First-principles data

SrBiO₃ (space group R3, No. 146) by GGA-PBEsol → atomic volume 16.3 Å³ per atom [experiment: SrBiO3 (P21/c): volume = 15.38 Å³/atom (diffraction)]
In₄GaAl₃Sb₈ (space group R3m, No. 160), substitutional Pb impurity at the In site (PbIn) (site 1 of 2), 1 in 8 by GGA-PBEsol → substitution energy E_sub 0.91 eV
La₂Ir₃NiP₄ (space group P4̄m2, No. 115), neutral La-site vacancy (VLa), 40-atom cell, from the pure elements by r²SCAN → defect formation energy 5.00 eV
Ta4NbV3C8 (space group Pmm2), B substituting for C (site 4 of 6), 1 in 16 by r²SCAN → a-axis lattice constant 3.101 Å, cell parameter along the b axis 8.740 Å, c lattice constant 6.181 Å, mean dopant–neighbour distance over the 6 closest atoms 2.193 Å, ΔV/V (per-atom volumes) 0.565 %
Ti₃Ir₂Ge₃ (space group P6̄2m, No. 189) by r²SCAN (remark: doubtful: the average over energy may be far from the value at the Fermi level itself, and can even change the other way) → average DOS within approximately ±0.4 eV of the Fermi level 0.579 states/eV per atom
IrCo₃ (space group P6̄m2, No. 187) by MACE-MPA-0 (machine-learned potential) → ΔEf 0.06 eV per atom
YCuBi₂ (space group P4/nmm, No. 129), (100) surface plane, 6.7 Å film by r²SCAN → average DOS within approximately ±0.2 eV of the Fermi level 0.500 states/eV per atom
MgZnBi, two-dimensional (2D) nanosheet by GGA-PBEsol (remark: doubtful) → electron work function 3.93 eV